Simulation summary

1. Ta2Ti3CN4 (Cm, monoclinic): PBE+rVV10L (remark: doubtful: it includes the strain energy of another functional's geometry) energy of formation -1.1 eV per atom
2. lead monoselenide, two-dimensional (2D) nanosheet: GFN1-xTB (tight binding) (remark: without LO-TO splitting) top optical phonon 200 cm⁻¹
3. PbSn (R-3m, rhombohedral), -3% biaxial strain in the (10-10) plane: PW91 density of states within about 0.2 eV of the Fermi level 0.533 states/eV per atom, mean Fermi velocity 12.93 10⁵ m/s
4. WZrS4 (P-6m2, hexagonal), -1.5% biaxial strain in the (0001) plane: GFN1-xTB (tight binding) (remark: doubtful: it relaxed to a cell whose proportions differ from the given one's by over 8%) density of states within about 0.2 eV of the Fermi level 0.176 states/eV per atom, energy relative to the unstrained cell 5.517 meV/atom, mean in-plane stress, positive in tension -3.164 GPa
5. MgMnOS (Cm, monoclinic), +2.4% uniaxial strain along [100]: DFT-PBE largest spin moment on one atom 4.125 μB, energy relative to the unstrained cell 2.205 meV/atom, uniaxial stress, positive in tension 2.216 GPa
6. CdHg2Te3 (C2, monoclinic), +1.5% uniaxial strain along [100]: PBE+D4 mean electron mass 0.35 electron masses
7. CdPb3TeSe3 (Cm, monoclinic): MACE-MPA-0 (machine-learned potential) (remark: doubtful) lowest optical phonon at the zone centre (negative if imaginary) 23.79 cm⁻¹
8. Sn5ZnO6 (Pmm2, orthorhombic), +1% uniaxial strain along [010]: GLLB-SC mean electron mass 0.42 electron masses
9. SrMnO3 (Pm-3m): DFT-PBEsol lattice constant a 3.773 Å, density 5.889 g/cm³, mean distance to the nearest neighbour 2.043 Å [lab value: a = 3.804 Å (cubic perovskite, powder, diffraction)]
10. Sn3C2Si (Cm, monoclinic): PET-OMat-S (machine-learned potential) energy of formation 0.6 eV per atom
11. MoReS2Se2, two-dimensional (2D) nanosheet: DFT-PBE density of states within about 0.2 eV of the Fermi level 0.519 states/eV per atom
12. Mg2HgZn2Te5 (R3m, rhombohedral), R3m order with 12% unlike pairs: vdW-DF-C09 (remark: doubtful: it includes the strain energy of another functional's geometry) energy relative to the R3m order with 0% unlike pairs -0.286 meV/atom